Computed values

- ordered PbS₀.₇₅Se₀.₂₅ in P2₁/m, (010) surface, 6.3 Å thick layer: hybrid DFT (HSE06) surface energy 0.43 J/m²
- CaAuGa, (100) film, about 8 Å thick (on the ordered crystal's own axes): DFT (PBEsol) work function 2.93 eV
- HfAu₈ in I4/mmm: DFT (r2SCAN) density of states within about 0.4 eV of the Fermi level 0.446 states/eV per atom
- SnGaF₅ in C2/c, Bi incorporated on the Sn sublattice, site fraction 1/4: DFT (PBEsol) substitution energy 1.47 eV
- PdSe₂ in Pa3̄: DFT (PBEsol) volume 19.4 Å³ per atom [measured: PdSe2 (Pbca): volume 21.20 Å³/atom (diffraction)]
- Ag₂HgGeTe₄ in I4̄, Cd incorporated on the Hg sublattice, site fraction 1/4: DFT (PBEsol) substitution energy -0.43 eV
- NiO₂, S incorporated on the O sublattice in a sheet, site fraction 1/24: DFT (r2SCAN) lattice constant a 2.789 Å, height between the outermost atoms 2.450 Å, mean distance from the doped site to its 3 nearest neighbours 2.178 Å, change in area per atom 1.139 %
- Y₃Zn₄Ga₄ in C2/m, neutral O at an interstitial site, 33-atom supercell: SOGGA density of states within about 0.4 eV of the Fermi level 0.266 states/eV per atom